Computed values

hexagonal ordered InSe₀.₂₅S₀.₇₅ (space group P-6m2) by optB88-vdW (remark: doubtful: it includes the strain energy of another functional's geometry) → formation energy -0.6 eV per atom
tetragonal ordered Hg₀.₅Mg₀.₅S (space group P4/mmm) by PET-OMAD-S (machine-learned potential) → volume 19 Å³ per atom
lonsdaleite (C) (space group P63/mmc), +1% biaxial strain in the (0001) plane by DFT-PBEsol → electron effective mass 0.38 electron masses; vs experiment: unstrained C (diamond, Fd-3m): electron mass 0.386 m_e (single crystal, conductivity, time-resolved cyclotron resonance)
Pt2Bi3As (space group P21) by PET-OMAD-S (machine-learned potential) → formation energy -0.3 eV per atom
tetragonal BeTe₃ (space group P-42₁m) by DFT-PBEsol → calculated band gap 0.3 eV
monoclinic MnCl₂ (space group C2/m), -3.6% equibiaxial strain in (001), other strain components zero by DFT-HSE06 → largest spin moment on one atom 4.468 μB
tetragonal RuTiPb₂O₆ (space group P4/mmm) by DFT-PBEsol (remark: doubtful: it includes the strain energy of another functional's geometry) → formation energy -1.7 eV per atom
monoclinic Fe₈MnCa₄O₁₇ (space group C2) by PBE+U → volume 12 Å³ per atom
monoclinic BiMnS₂Cl (space group C2/m), biaxially strained by +2% in the (001) plane by SevenNet-0 (machine-learned potential) → volume 23 Å³ per atom; vs experiment: unstrained BiMnS2Cl (Pnma): volume 22.68 Å³/atom (diffraction)
trigonal Hf₂ZrBa₃O₉ (space group P-3m1) by DFT-PBEsol → density 7.684 g/cm³, mean distance to the nearest neighbour 2.252 Å, lattice constant a 5.892 Å, lattice constant c 7.217 Å, mean distance from the Hf site to its 6 nearest neighbours 2.077 Å
rhombohedral GeSi₂N₄ (space group R3m), 4 GPa by DFT-r2SCAN → volume 9 Å³ per atom
orthorhombic InScYN₃ (space group Imm2) by SCAN (remark: doubtful) → hole mass (harmonic mean over directions) 0.629 m_e